Simulation summary

Within r²SCAN, Sn8AuSb (C222) (at p = 4 GPa) is found to have a volume of 26 Å³ per atom.
TaW3Se6Te2 (Pmm2) was studied in PBE+D3(BJ), where its volume equals 21 Å³ per atom.
When TiPd (Pm-3m) is measured, the volume is 16.08 Å³/atom (diffraction). Within GGA-PBE, B2 TiPd (Pm-3m) is found to have a volume of 16 Å³ per atom.
When unstrained Si2N2O (Cmc21) is measured, the volume is 11.76 Å³/atom (diffraction). Within PBE+D3(BJ), Si2N2O (disilicon dinitride oxide) (Cmc21) (-1.5% equibiaxial strain in (010)) is found to have a volume of 11 Å³ per atom.
Within PET-MAD-S 1.6 (machine-learned potential), SiGe (I-4m2) is found to have a volume of 21 Å³ per atom.
Na6S5O (P31m) (-1% equibiaxial strain in (0001)) was studied in BLYP, where its volume equals 23 Å³ per atom.
Within GGA-PBE, Mo3WN2 (Imm2) (+3% equibiaxial strain in (001)) is found to have a volume of 12 Å³ per atom.
Within GGA-PBEsol, NbTaSrLi2O7 (I4mm) (under uniaxial strain of -2% in the [001] direction) is found to have a volume of 12 Å³ per atom.
Within GGA-PBEsol, TiHfSr2O6 (I4/m) is found to have a volume of 13 Å³ per atom.
As measured, unstrained Fe4LaP12 (Im-3) has a volume of 14.13 Å³/atom (diffraction). filled skutterudite Fe4LaP12 (+0.75% equibiaxial strain in (001)) was studied in GGA-PBEsol, where its volume equals 14 Å³ per atom.
Within r²SCAN, InBGaAl2As5 (R3m) is found to have a volume of 22 Å³ per atom.
Within r²SCAN, Mo5NbN6 (C2/m) (under uniaxial strain of +1.5% in the [001] direction) is found to have a volume of 10 Å³ per atom.
When unstrained TiN (Fm-3m) is measured, the volume is 9.49 Å³/atom (diffraction). Within GGA-PBEsol, rock-salt TiN (Fm-3m) (+0.5% uniaxial strain along [111]) is found to have a volume of 9 Å³ per atom.
In the lab, unstrained HfO2 (P21/c) shows a volume of 11.53 Å³/atom (diffraction). HfO2 (P42/nmc) (+1% biaxial strain in the (110) plane) was studied in CHGNet 0.3.0+D3(BJ) (machine-learned potential), where its volume equals 11 Å³ per atom.
Ta2LiAgS6 (Cmmm) (at p = 6 GPa) was studied in rev-vdW-DF2, where its volume equals 19 Å³ per atom.
Al3CuPt (P3m1) was studied in AM05, where its volume equals 15 Å³ per atom.
NbZrHf2O8 (Pmm2) (under uniaxial strain of -1.5% in the [100] direction) was studied in SevenNet-l3i5 (machine-learned potential), where its volume equals 11 Å³ per atom.
As measured, Ti (P63/mmc) has a volume of 17.66 Å³/atom (diffraction). Within GFN1-xTB (tight binding), Ti (titanium) (Fm-3m) is found to have a volume of 18 Å³ per atom.
Within PBE+U, Cr2Co3FeO8 (Cm) is found to have a volume of 11 Å³ per atom.
In the lab, Ge (Fd-3m) shows a volume of 22.63 Å³/atom (diffraction). lonsdaleite germanium was studied in Tersoff (force field), where its volume equals 23 Å³ per atom.
GaSc3N4 (C2/m) was studied in MACE-MPA-0 (machine-learned potential), where its volume equals 11 Å³ per atom.
Within r²SCAN, In4P2NSb (R3m) is found to have a volume of 25 Å³ per atom.
Ti2N2O (Cmc21) (+1% uniaxial strain along [100]) was studied in PET-OMAD-S (machine-learned potential), where its volume equals 16 Å³ per atom.
NbZrSrKO6 (F-43m) was studied in r²SCAN, where its volume equals 14 Å³ per atom.